First-principles data

Compound; Symmetry; Case; Method; Remark; Result; measured
stishovite (SiO₂); -; (100) face, thickness t = 4.2 Å; optB88-vdW; -; theoretical electronic band gap 4.4 eV; bulk SiO2 (P42/mnm): optical gap = 8.75 eV (single crystal, 290 K, optical absorption threshold)
L11 PtCu; R-3m; Ag substituting for Pt, 6.25% Ag; DFT-PBEsol; -; DOS near E_F (about ±0.4 eV) 0.492 states/eV per atom; -
MgSiN2; R3m; -; r²SCAN+rVV10; -; average volume per atom 11 Å3/atom; -
Cd₃MgSSe₃; R3m; (112̄0) face, thickness t = 4.2 Å; DFT-PBEsol; -; "mean NN distance 2.503 angstrom; film thickness measured between the outermost atomic centers 2.689 angstrom; minimum atomic pair distance r_min 2.448 angstrom"; -
WNbGe₂Si₂; Cm; (010) face, thickness t = 9.8 Å; r²SCAN+rVV10; -; DOS near E_F (about ±0.2 eV) 0.469 states/eV per atom; -
Cu₃Sn intermetallic; -; thin film exposing the (0001) face, ~8 Å thick, outermost Sn replaced by Ga; DFT-PBEsol; -; work function 4.8 eV; -
yttrium aluminum nitride (YAl₂N₃); Pmmm; -; DFT (LDA); doubtful: it includes the strain energy of another functional's geometry; formation enthalpy -1.5 eV/atom; -
tin selenide (SnSe₂); Fd3̄m; -; DFT-r2SCAN; doubtful: it includes the strain energy of another functional's geometry; formation enthalpy -0.4 eV/atom; SnSe2 (P-3m1): formation enthalpy = -124.7 kJ/mol (298 K)
palladium nickel germanide (PdNiGe₂); Pmn2₁; (010) face, thickness t = 11.2 Å; DFT-PBE; -; DOS near E_F (about ±0.2 eV) 0.457 states/eV per atom; -
Cu₄SbAs; P4mm; Ge_As defect, (001)-oriented, in-plane biaxial strain of +2.25%, 1 of 4 sites doped; DFT-PBE; -; ΔE_sub 0.1 eV; -
GeSb₂Se₄; R3m; Al_Ge defect, 1/4 substitution; rVV10; -; "theoretical largest energy gap near the Fermi level 0.278 eV; theoretical energy gap between occupied and unoccupied states 0.000 eV"; -
Bi2Sb4Se2Te7; Cm; I substituting for Te (site 6 of 7), 14.3% I; DFT-PBEsol; -; "lattice parameter along the a axis 23.00 angstrom; cell parameter along the b axis 4.235 angstrom; lattice constant c 10.18 angstrom; ⟨d⟩ from the doped site to its 3 NNs 3.249 angstrom; relative variation of the volume per atom 2.684 %"; -
beta-Ag₂Te; -; (001) face, thickness t = 11.4 Å; DFT-HSE06; -; E_vac − E_VBM 4.4 eV; -
magnesium palladium oxide (Mg₂Pd₃O₈); P6₃mc; Au_Pd defect, 1/6 substitution; PBEsol0; doubtful; "net spin magnetic moment per cell 0.500 μB; maximum spin magnetic moment on a single atom 0.213 μB"; -
In₂TeSe; R3m; -; DFT (LDA); doubtful; "elastic stiffness c44 10.92 GPa; isotropic Poisson ratio (VRH) 0.267"; -
Ca2AsCl; P3m1; neutral Cl-on-As antisite, under +1.5% of biaxial strain in the (0001) plane (on the ordered crystal's own axes), 36-atom cell, from the pure elements; PBE+D4; doubtful: it includes the strain energy of another functional's geometry; formation energy 0.2 eV; -